First-principles data

* zinc tungsten nitride Zn₃WN₄ (#6): PBEsol volume 12.4 Å³/atom
* lead ruthenium oxide PbRuO₃ (#221): CHGNet 0.3.0 (machine-learned potential) volume 12.8 Å³/atom
* Cd2Hg2S3Se (P3m1), -1% biaxial strain in the (10-10) plane: PET-OMat-S (machine-learned potential) volume 27.2 Å³/atom
* AuScSbCl (R3m), at 1.5 GPa: LAK volume 26.2 Å³/atom
* Y-Mn-Ga compound Y₃Mn₃Ga (#63): PBE volume 20.6 Å³/atom
* zinc tin oxide ZnSnO₂ (#6), at 4 GPa: MACE-MPA-0 (machine-learned potential) volume 14.3 Å³/atom
* HgCr2S4 (Fd-3m), -2% uniaxial strain along [110]: PET-OMat-S (machine-learned potential) volume 19.6 Å³/atom
* Ti₂CSn MAX phase (#194): PET-MAD-S 1.6 (machine-learned potential) volume 15.0 Å³/atom
* Ni₂GeSi (#25), +0.8% uniaxial strain along [001]: MACE-MPA-0 (machine-learned potential) volume 12.4 Å³/atom
* InKP₂S₇ (#5), +1.5% biaxial strain in the (010) plane: r²SCAN volume 26.2 Å³/atom; vs observed: unstrained InKP2S7 (C2): volume 24.74 Å³/atom (diffraction)
* WTiC (Pna21), -0.75% biaxial strain in the (001) plane: MACE-MPA-0 (machine-learned potential) volume 12.6 Å³/atom
* iron aluminum bismuth nitride Fe₆AlBiN₂ (#225): PBE volume 11.9 Å³/atom
* Rb5SeCl3 (P-62m): MACE-MPA-0+D3(BJ) (machine-learned potential) volume 50.4 Å³/atom
* NiKP₃O₉ (#146), +1.5% biaxial strain in the (11-20) plane: CHGNet 0.3.0 (machine-learned potential) volume 15.5 Å³/atom; vs observed: unstrained NiKP3O9 (R3): volume 14.58 Å³/atom (diffraction)
* Co-Cu-Sn compound CoCuSn₂ (#164), -0.5% biaxial strain in the (11-20) plane: r²SCAN volume 17.5 Å³/atom
* SiSn (#160), -0.75% uniaxial strain along [11-20]: PBE volume 27.8 Å³/atom